Simulation summary

Sr2NbSnO6 in P4/mmm
functional: PBEsol
average DOS within approximately ±0.2 eV of the Fermi level: 0.323 states/eV per atom

Cd6S5Se in #156
functional: GLLB-SC
electron effective mass m*: 0.16 m₀

AlSe4Ta in #187, at 1 gigapascals
functional: PBE+D3(BJ)
cell parameter a: 3.455 Å
c-axis lattice parameter: 23.65 Å
theoretical density: 7.115 g/cc
average nearest-neighbor distance: 2.567 Å
minimum distance from Ta to its nearest neighbors: 2.597 Å
longest Ta–neighbour distance in the first coordination sphere: 2.603 Å

NbS4V, two-dimensional crystal, uniaxially strained by -2% along a shortest lattice vector
functional: PBE
cell parameter a: 3.216 Å
unit-cell edge length b: 5.703 Å
average nearest-neighbor distance: 2.407 Å
thickness between the outermost atoms: 3.117 Å
minimum distance from S to its nearest neighbors: 2.390 Å
longest S–neighbour distance in the first coordination sphere: 2.459 Å

cubic Cu2Se
functional: PW91
volume per atom: 17.0 Å³ per atom
measured: Cu2Se (F-43m): volume = 16.60 Å³/atom (diffraction)

ZrPtGe2 in Pmn21, +3.6% biaxial strain in the (010) plane, other dimensions held
functional: PBE+SOC
average DOS within approximately ±0.2 eV of the Fermi level: 0.445 states/eV per atom

C2MoTi in #25
functional: PBEsol
volume per atom: 10.3 Å³ per atom

Cr2Se3 in #148
functional: MACE-MPA-0 (machine-learned potential)
volume per atom: 20.8 Å³ per atom
measured: volume = 19.49 Å³/atom (diffraction)

AlGa4InN6 in #8
functional: GFN1-xTB (tight binding)
Voigt–Reuss–Hill shear modulus: 45.54 GPa
Young's modulus E in the Hill approximation: 117.6 GPa
νH: 0.291
empirically estimated Vickers hardness: 6.876 GPa
aggregate compressional wave velocity VP: 5.463 km/s
transverse acoustic velocity vT in polycrystalline form: 2.966 km/s

CNNbW in #31
functional: LDA
average DOS within approximately ±0.4 eV of the Fermi level: 0.141 states/eV per atom
energy relative to the ordered Cm structure: -10.36 meV per atom

AlFeLa2O6 in #123
functional: HSE03
total magnetic moment per atom: 0.50 μB/atom

NiWMoAl in F-43m
functional: PBE
elastic-constant Debye temperature TD: 291.7 K

Ba2N in R-3m
functional: LDA
volume per atom: 30.8 Å³ per atom
measured: volume = 35.03 Å³/atom (293 K, diffraction)

O3PrV in #221
functional: PBEsol+U
remark: doubtful: the cell isn't fully relaxed
calculated band gap: 0.00 eV

LaO3V in #221
functional: PBEsol
remark: not the ground state; doubtful
maximum local spin moment: 0.483 μB
measured: LaO3V (distorted perovskite, Pnma): ordered moment = 1.3 μB (for V, neutron scattering)

ordered W0.5Mo0.5Te2, two-dimensional crystal, biaxially strained in plane by +1.6%
functional: RPBE
remark: doubtful: the k-points may have missed a band edge, or a crossing of bands
conduction band minimum below the vacuum level: 3.90 eV

In4Ga3As7 in R3m
functional: SevenNet-l3i5+D3(BJ) (machine-learned potential)
B0: 57 GPa

rutile O2V in #136
functional: r2SCAN
νH: 0.285
aggregate compressional wave velocity VP: 9.301 km/s
transverse acoustic velocity vT in polycrystalline form: 5.099 km/s
elastic-constant Debye temperature TD: 793.0 K
measured: O2V (semiconducting (low-temperature), P21/c): Debye temperature = 750 K (150 to 300 K, calorimetric, heat capacity)

TaMoC2 in P4/mmm
functional: PBE
cell parameter a: 3.128 Å
c-axis lattice parameter: 4.425 Å
theoretical density: 11.54 g/cc
average nearest-neighbor distance: 2.212 Å

ordered Ge0.25Si0.75 in #11
functional: HSE03
calculated band gap: 0.72 eV

In2AuSb3 in Cc
functional: PET-OMat-S (machine-learned potential)
B0: 40 GPa

NbWTi2O8 in Pm, -1.5% biaxial strain in the (001) plane
functional: LDA
average DOS within approximately ±0.4 eV of the Fermi level: 0.394 states/eV per atom
elastic strain energy: 4.204 meV per atom
average in-plane normal stress (+ tensile, − compressive): -4.306 GPa

ordered CdSe0.5Te0.5 in #115
functional: PBEsol
theoretical density: 5.804 g/cc
average nearest-neighbor distance: 2.687 Å
cell parameter a: 4.444 Å
c-axis lattice parameter: 6.250 Å
shortest Cd nearest-neighbor distance: 2.657 Å

MoPt2Si3 in #26, +3% uniaxial strain parallel to [100]
functional: PBEsol
volume per atom: 14.7 Å³ per atom
measured: unstrained MoPt2Si3 (Pmc21): volume = 14.57 Å³/atom (293 K, diffraction)

YZn2 in #227
functional: PBEsol
B0: 78 GPa

tetrataenite (FeNi), under biaxial strain of -1.5% in the (001) plane
functional: PBE
average DOS within approximately ±0.2 eV of the Fermi level: 0.620 states/eV per atom
Fermi-surface average of vF: 4.593 10⁵ m/s
spin polarization near the Fermi level: -21.61 %
maximum local spin moment: 2.465 μB
measured: unstrained Fe0.5Ni0.5 (alloy, Fm-3m): ordered moment = 2.54 μB (single crystal, for Fe, 300 K, disordered, neutron scattering)

CuH12N2O6Sn in #2, under biaxial strain of +3% in the (100) plane
functional: r²SCAN+D3(BJ)
longest Sn–neighbour distance in the first coordination sphere: 2.107 Å
strain perpendicular to the (100) plane: -1.286 %

ordered NiGe0.375Si0.625 in #6, under biaxial strain of -2.25% in the (001) plane
functional: PBEsol
average DOS within approximately ±0.4 eV of the Fermi level: 0.304 states/eV per atom
average in-plane normal stress (+ tensile, − compressive): -6.904 GPa

GeO6Zr2 in #71
functional: SevenNet-l3i5 (machine-learned potential)
remark: without LO-TO splitting
highest Γ-point phonon frequency: 643 cm^-1

hexagonal InN
functional: PBE
theoretical density: 6.647 g/cc
average nearest-neighbor distance: 2.184 Å
cell parameter a: 3.583 Å
c-axis lattice parameter: 5.791 Å
average of the 4 shortest interatomic distances from the N site: 2.187 Å
measured: density = 6.81 g/cm³ (298 K), a = 3.545, c = 5.703 Å (wurtzite, 298 K)

ScGaN2 in Cm, -2.25% biaxial strain in the (001) plane
functional: LDA
longest Sc–neighbour distance in the first coordination sphere: 2.131 Å
strain perpendicular to the (001) plane: 1.611 %

In2NP in #160
functional: rSCAN
average DOS within approximately ±0.2 eV of the Fermi level: 0.100 states/eV per atom